Calculated properties

The (010) surface of Ta2O5 [Cmmm] (13.1 Å film) was studied in DFT (PBE), where its ionization energy equals 5.6 eV. A neutral vacancy on the O sublattice in H2MnO2 [C2/m, monoclinic] (30-atom cell, from the pure elements) was studied in rSCAN (remark: doubtful: it includes the strain energy of another functional's geometry), where its formation energy equals 3.7 eV. Within DFT (PBEsol), the diamond-cubic germanium(111) surface (16.6 Å film, hydrogen-capped) is found to have an ionization energy of 4.4 eV. Within revPBE, the PtPdGeSi(010) surface [Pmc2_1, orthorhombic] (12.2 Å film) is found to have a work function of 4.0 eV. Within r2SCAN meta-GGA, Cd substituting for Al (site 1 of 2) in GaAl2Sb3 [P3m1] (1 in 8) is found to have a substitution energy of 0.8 eV. Within DFT (PBEsol), Sn substituting for Ge (site 1 of 3) in Ge3Si7 [Cm] (1 in 9) is found to have a lattice constant a of 6.783 Å, a lattice constant b of 3.917 Å, a lattice constant c of 16.13 Å, a mean distance from the doped site to its 4 nearest neighbours of 2.548 Å and a change in volume per atom of 1.534 %. Ga3AlAsN3 [Pm, monoclinic] was studied in DFT (PBE) (remark: doubtful: it includes the strain energy of another functional's geometry), where its energy of mixing from Ga3AlN4 and Ga3AlAs4 in the Pm structure equals 271.0 meV/atom. magnesium metagermanate [R32, rhombohedral] was studied in rigid-ion Morse (force field), where its volume equals 10 Å³ per atom. When MgGeO3 (C2/c) is measured, the volume is 10.88 Å³/atom (293 K, diffraction).